Calculated properties

| Crystal | Space group | Case | measured | Functional | Remark | Result |
|---|---|---|---|---|---|---|
| C24H16S2 | P2_1 | at 1 GPa | C24H16S2 (P21) at ambient pressure: volume = 10.48 Å³/atom (293 K, diffraction) | HSE06+D3(BJ) | doubtful: the cell isn't fully relaxed | average volume per atom 9 Å3/atom |
| Sr2PdLiAs2 | P-6m2 | -0.5% uniaxial strain along [010] | - | DFT-PBEsol | - | average volume per atom 23 Å3/atom |
| HfNi4Cd | F-43m | - | - | DFT-r2SCAN | - | bulk modulus B 186 GPa |
| NbNi2 | Fd-3m | +1.6% biaxial strain in the (001) plane | - | PET-OMat-S (machine-learned potential) | - | average volume per atom 13 Å3/atom |
| Zr2FeN | P6_3/mmc | - | - | PBEsol+SOC | - | calculated energy band gap 0.0 eV |
| Co3Pt5 | P4/mmm | - | - | DFT (LDA) | - | ΔE_f -0.1 eV atom⁻¹ |
| Cr6SnPb | Pm-3 | - | - | PBEsol+DMFT | - | maximum dynamically screened moment of a d shell in the paramagnetic state 0.451 Bohr magnetons; maximum instantaneous local moment of a d shell 2.131 Bohr magnetons; mass enhancement factor 1.521 |
| monoclinic NbTe2 | C2/m | - | - | OFR2 | - | DOS near E_F (about ±0.2 eV) 0.414 states/eV per atom |
| NaBe2Zn2P3 | R3m | R3m order with 67% unlike pairs | - | DFT-HSE06 | - | calculated energy band gap 1.1 eV |
| Y6NbS12 | R-3 | - | - | MACE-MPA-0 (machine-learned potential) | - | average volume per atom 24 Å3/atom |
| Mg2WMoN4 | P-6m2 | - | - | DFT-r2SCAN | - | effective mass of electrons 0.61 m_0 |
| B19 TiPt | Pmma | +4.5% uniaxial strain along [010] | - | r2SCAN+rVV10 | - | DOS near E_F (about ±0.2 eV) 1.018 states/eV per atom; mean magnitude of the group velocity on the Fermi surface 2.856 10⁵ m/s; strain energy E_s 27.09 meV per atom; uniaxial stress (+ tensile, − compressive) 11.38 GPa |
| BeMg6Te7 | R3 | - | - | DFT-PBEsol | - | effective mass of electrons 0.16 m_0 |
| coesite (SiO2) | - | +0.8% biaxial strain in the (010) plane | - | Vashishta (force field) | - | strain energy E_s 0.445 meV per atom; mean in-plane stress σ_∥ (positive = tensile) 0.751 GPa |
| HfCo8 | I4/mmm | - | - | DFT-HSE06 | doubtful: it includes the strain energy of another functional's geometry | ΔE_f -0.1 eV atom⁻¹ |
| Mn5Al | Cmmm | - | - | PET-OMat-S (machine-learned potential) | without LO-TO splitting | highest-frequency Γ mode without LO–TO splitting 384 cm-1 |
| 2H-TaS2 | - | +2.4% uniaxial strain along [1-100] | - | r2SCAN+D3(BJ) | - | DOS near E_F (about ±0.2 eV) 0.774 states/eV per atom; strain energy E_s 6.502 meV per atom; uniaxial stress (+ tensile, − compressive) 4.372 GPa |
| ZnAl2GeN4 | Pm | on the lattice of ZnAl2SnN4 | - | HSE06@PBE | - | calculated energy band gap 2.5 eV |
| HfTiAsSb | P3m1 | P3m1 order with 12% unlike pairs | - | r2SCAN+rVV10 | - | DOS near E_F (about ±0.4 eV) 0.548 states/eV per atom |
| AgSnTlS3 | Cmcm | -1.6% biaxial strain in the (001) plane | - | DFT-r2SCAN | - | longest Sn bond length in the first coordination shell 3.004 angstrom; relative change in the (001) interplanar spacing 0.911 % |
| ZrSnPt3Se10 | P3m1 | - | - | r2SCAN+rVV10 | - | DOS near E_F (about ±0.4 eV) 0.136 states/eV per atom |
| Sr10N4SeS3 | P1 | - | - | DFT-r2SCAN | - | hole effective mass (harmonic mean over directions) 2.137 m_0; Hill shear modulus 25.33 GPa; aggregate Young's modulus Y (VRH) 65.18 GPa; ν (Hill average) 0.287; speed of sound (longitudinal, polycrystalline) 4.598 km/s |
| PtPd3Te2Se6 | P1 | - | - | PET-OMAD-S (machine-learned potential) | - | average volume per atom 20 Å3/atom |
| Ca2WSeO8 | P2/c | - | - | DFT-r2SCAN | - | calculated minimum direct energy gap 4.394 eV |